With DFT-r2SCAN, we obtain for monoclinic K2NaInI4 (potassium sodium indium iodide) [P2/m] (+1.5% uniaxial deformation along [010], cell otherwise fixed) (remark: without LO-TO splitting) a top optical phonon of 129 cm-1.
With evGW0@r²SCAN, we obtain for rhombohedral AgAlS2 (silver aluminum disulfide) [R-3m] a calculated band gap of 2.83 eV. As measured, AgAlS2 (I-42d) has a band gap of 3.19 eV (single crystal, 300 K, thermoreflectance).
Calculations on ZrO [P-62m] (on the lattice of TiO) with DFT-HSE06 yield a density of states within about 0.2 eV of the Fermi level of 0.029 states/eV per atom.
Calculations on monoclinic Cd2GeO4 (cadmium orthogermanate) [C2/m] with DFT-PBEsol (remark: doubtful) yield a static permittivity of 21.3.
Calculations on BeZn4Se3Te2 [Imm2] with DFT-r2SCAN yield a lowest optical phonon at the zone centre (negative if imaginary) of 48.68 cm⁻¹, a mean lattice thermal conductivity at 300 K of 10.74 W/(m K) and a mean lattice thermal conductivity at 300 K with a single isotope of each element of 11.22 W/(m K).
With r²SCAN+D3(BJ), we obtain for monoclinic MgZn2Cl6 (magnesium zinc chloride) [C2/m] a mean distance from the Zn site to its 6 nearest neighbours of 2.459 Å.
With PET-MAD-S 1.6 (machine-learned potential), we obtain for rhombohedral BaPtH2 (barium platinum hydride) [R-3m] a lowest optical phonon at the zone centre (negative if imaginary) of 62.11 cm⁻¹.
With DFT-r2SCAN, we obtain for In2AlGaTe6 [P1] a hole mass (harmonic mean over directions) of 0.312 m_e, a shear modulus (Hill average) of 14.48 GPa, a Young's modulus (Hill average) of 36.15 GPa, a Poisson's ratio (Hill average) of 0.248 and a longitudinal speed of sound in a polycrystal of 2.879 km/s.
With DFT-PBEsol, we obtain for BaCaAg2P2 [P-3m1] an elastic constant C44 of 35.69 GPa, a Poisson's ratio (Hill average) of 0.257, a longitudinal speed of sound in a polycrystal of 4.511 km/s, a transverse speed of sound in a polycrystal of 2.581 km/s and an elastic Debye temperature of 302.8 K.
With DFT (LDA), we obtain for monoclinic Na4AuIBrCl [P2/m] (+0.8% uniaxial deformation along [001]) a volume of 24.7 Å³/atom.
Calculations on InBPSb [R3m] with PBEsol on HSE06 bands with spin–orbit coupling (remark: doubtful) yield a hole mobility at 300 K (along c) of 369.6 cm²/(V s) and a hole mobility at 300 K (along the stress) of 369.6 cm²/(V s).
Calculations on hcp iron [P63/mmc] (under biaxial strain of +1.5% in the (11-20) plane) with DFT-r2SCAN yield a density of states within about 0.2 eV of the Fermi level of 1.196 states/eV per atom, a mean Fermi velocity of 3.727 10⁵ m/s, an energy relative to the unstrained cell of 9.260 meV/atom and a mean in-plane stress, positive in tension of 9.726 GPa.